formula; space group; system; theory; remark; result; experiment
trigonal HfZrSiO₆; P3m1, No. 156; -; r2SCAN; doubtful; directional harmonic mean hole mass ⟨1/mh*⟩⁻¹ 1.415 m_e; -
rhombohedral PbHgSeTe; R3m, No. 160; at 0.5 GPa; r2SCAN; -; "a-axis lattice constant 4.370 Å; cell parameter along the c axis 20.91 Å; ρ 8.847 g/cc; mean nearest-neighbour (NN) spacing 2.975 Å; shortest Hg–X distance (X in the first shell) 2.956 Å; longest center-to-vertex distance in the Hg coordination polyhedron 3.050 Å"; -
PtNiAl; P3m1; -; PBE; -; ΔEf -0.43 eV atom⁻¹; -
trigonal GaAl₂As₃; P3m1, No. 156; (0001) plane strained biaxially by -1.2%; r2SCAN; -; mean atomic volume 22.5 A^3/atom; -
Pt; Fm-3m; -0.5% biaxial strain in the (001) plane; PBE; -; mean atomic volume 15.6 A^3/atom; unstrained Pt (Fm-3m): volume 15.09 Å³/atom (diffraction)
tetragonal magnesium oxide; P4₂/mnm, No. 136; -; r2SCAN; -; mean atomic volume 12.3 A^3/atom; MgO (Fm-3m): volume 9.34 Å³/atom (diffraction)
orthorhombic Sc₃CoC₄; Immm, No. 71; (001) plane strained biaxially by +2%; PBE; -; "a-axis lattice constant 3.495 Å; lattice constant b 4.424 Å; cell parameter along the c axis 11.83 Å; ρ 4.390 g/cc; mean nearest-neighbour (NN) spacing 1.878 Å; shortest Co–X distance (X in the first shell) 2.081 Å"; Sc3CoC4 (orthorhombic high-temperature phase, Immm): a = 3.397, b = 4.374, c = 11.997 Å (300 K, synchrotron powder XRD, on the paper's own axes)
tetragonal NaLaSn₂O₆; P4/mmm, No. 123; -; optB88-vdW; -; calculated band-gap energy 1.45 eV; -
SnGe; P3m1; -1% biaxial strain in the (0001) plane; r2SCAN; -; mean atomic volume 28.4 A^3/atom; -
rhombohedral Ga₅P₃As₂; R3m, No. 160; -; PBE; -; ΔEf -0.38 eV atom⁻¹; -
trigonal HfZrTi₂Mo₈; P3m1, No. 156; -; PET-OMat-S (machine-learned potential); -; frequency of the lowest Γ-point optical mode (negative values denote imaginary frequencies) 98.72 cm^-1; -
Mg2ZnO3; P-3m1; -; HSE06@PBE; -; calculated lowest direct bandgap 5.392 eV; -
hexagonal Cu₂PBr; P6̄m2, No. 187; -; LDA; doubtful: it includes the strain energy of another functional's geometry; ΔEf 0.11 eV atom⁻¹; -
wurtzite gallium phosphide; P6₃mc, No. 186; -; CHGNet 0.3.0 (machine-learned potential); without LO-TO splitting; top zone-centre optical mode 229 cm^-1; GaP (zinc blende, F-43m): highest zone-centre phonon 367.3 cm⁻¹ (300 K, Raman scattering)
Gd2CoGa8; P4/mmm; -; PBE+U; -; ΔEf -0.46 eV atom⁻¹; -
rock-salt MnO; Fm-3m; -; LAK; not the ground state; mean atomic volume 11.3 A^3/atom; volume 10.98 Å³/atom (diffraction)
orthorhombic Ni₂GeSi; Pmc2₁, No. 26; (001) plane strained biaxially by +1.2%; PBEsol; -; "a-axis lattice constant 3.469 Å; lattice constant b 5.696 Å; cell parameter along the c axis 5.129 Å; ρ 7.148 g/cc; mean nearest-neighbour (NN) spacing 2.298 Å; shortest Ni–X distance (X in the first shell) 2.274 Å"; -
cubic bismuth trifluoride; Fm3̄m, No. 225; -; GLLB-SC; -; calculated lowest direct bandgap 7.763 eV; -
trigonal K₃S₂O; P3, No. 143; (0001) plane strained biaxially by +1.6%; PBE; doubtful; directional harmonic mean hole mass ⟨1/mh*⟩⁻¹ 3.602 m_e; -
beta-tin monosulfide; -; -; rev-vdW-DF2; -; ΔEf -0.59 eV atom⁻¹; SnS (Pnma): formation enthalpy -100 kJ/mol, or -0.5182 eV/atom (298 K)
rhombohedral SnSi₄C₅; R3m, No. 160; at 6 GPa; GFN1-xTB (tight binding); -; mean atomic volume 11.3 A^3/atom; -
trigonal IrOTe; P3m1, No. 156; -; PBE+rVV10L; -; "near-Fermi-level density of states (DOS, window half-width ≈ 0.2 eV) 1.068 states/eV per atom; avg. Fermi velocity vF 2.331 10⁵ m/s"; -
rhombohedral CdInAlO₄; R3m, No. 160; +2% uniaxial deformation along [0001]; PBE; -; "total energy per atom referenced to zero strain 2.781 meV per atom; axial stress under uniaxial loading (tensile positive) 3.653 GPa"; -
trigonal hafnium oxide; P3₂21, No. 154; -; PBE; -; ΔEf -3.34 eV atom⁻¹; HfO2 (phase not stated): formation enthalpy -271.5 kcal/mol (298 K)